N3 Sc4 Si1(511) slab (#12) / r²SCAN / vacuum work function: 2.6 eV
full-Heusler Rh2NiSn / r²SCAN / atomic volume: 14 Å³ per atom [observed: volume = 14.44 Å³/atom (diffraction)]
Na2 Pb3 S4 (#12) / r2SCAN+rVV10 / calculated density: 5.44 g/cm^3 / energy above the convex hull of competing phases: 40 meV per atom / cohesive energy of the solid: 3.48 eV per atom
N5 Sc4 Ti1 (#12) / r²SCAN / total magnetic moment per atom: 0.0 μ_B/atom
Ba2Ti6O13 (C2/m) / r²SCAN / calculated energy band gap: 0.1 eV
MgZn3Se4 (P-43m) / r²SCAN / rigidity modulus: 26 GPa / E: 67 GPa
Mn3 Na1 O12 V4(110) slab (#204) / r²SCAN / E_surf: 1.2 J/m2
Ge1 Sc3 Se2 (#71) / r²SCAN / total magnetic moment per atom: 0.0 μ_B/atom
Mg8 Pt2 Sn1 (#12) / the RPA on a reaction (on r2SCAN's orbitals) / energy to release solid magnesium in the random phase approximation: 0.14 eV per Mg atom
Cd2 P1 Sb3 Si2 (#5) / derived from DFT (r2SCAN) / energy gap Eg of the r²SCAN calculation used as input to G₀W₀: 0.78 eV
Sc2S3 (discandium trisulfide) (#167) / diffusion Monte Carlo on cohesion (with LDA's fixed nodes, against r2SCAN) / cohesive energy correction ΔE_coh from diffusion quantum Monte Carlo: -0.09 eV per atom
Al1 Si3 Ti2(113) slab (#38) / r²SCAN / E_surf: 1.7 J/m2
RbSrCl3 (R-3), (0001) surface / r2SCAN+rVV10 / E_surf: 0.2 J/m2
Co3 Si1(0001) slab (#194), no spin / PBEsol / E_surf: 2.6 J/m2
Cu2 Mg1 Se2 (#164) / r²SCAN / atomic volume: 18 Å³ per atom
CoH6C4O6 (#14) / r2SCAN+rVV10 / maximum local moment m_max: 2.56 μB / magnetization: 0.00 T / energy change from FM to the most stable non-FM ordering: -11 meV per magnetic atom
Ca3V2O8 (tricalcium divanadate) (#12) / the RPA on formation and cohesion (on r2SCAN's orbitals) / formation energy from exact exchange plus RPA correlation (EXX+RPA): -2.96 eV per atom [observed: Ca3V2O8 (R3c): formation enthalpy = -3782.5 kJ/mol (298 K)]
double perovskite strontium aluminum tantalate / r²SCAN / atomic volume: 12 Å³ per atom
BaPbO3 (Imma) / AFQMC on cohesion (with the RPA's size correction) / auxiliary-field QMC cohesive energy E_coh: 4.70 eV per atom / relative correlation contribution to the cohesive energy: 49.1 %
Li3 Nb4 O12 (#1) / r²SCAN / atomic volume: 11 Å³ per atom
Pd5InSi (P4/mmm), (001) surface / r²SCAN / E_surf: 1.4 J/m2
Cr8O21 (P-1) / r2SCAN+U / K0: 29 GPa
F6 Rb2 V1 (#139) / r²SCAN / atomic volume: 17 Å³ per atom
YNiO3 (Pnma), (11-2) surface / r²SCAN / E_surf: 1.5 J/m2
Lu1 Mn1 Si1 (#62) / r²SCAN / calculated energy band gap: 0.0 eV
Mg1 Mn1 N2 (#166) / r²SCAN / rigidity modulus: 173 GPa / E: 411 GPa
Fe5 Ni2(10-10) slab (#166) / r²SCAN / E_surf: 2.5 J/m2
Al2 Be1 N4 Si1 (#121) / r2SCAN+rVV10 / total magnetic moment per atom: 0.0 μ_B/atom
Fe1 Ta1 (#166) / r²SCAN / total magnetic moment per atom: 0.0 μ_B/atom
Ba2 O6 Sr1 W1 (#12) / r²SCAN / rigidity modulus: 38 GPa / E: 102 GPa
Au2 Ni4 Si7 (#12) / r²SCAN / atomic volume: 14 Å³ per atom
DyIrGe2 (Immm) / r2SCAN+rVV10 / rigidity modulus: 62 GPa / E: 163 GPa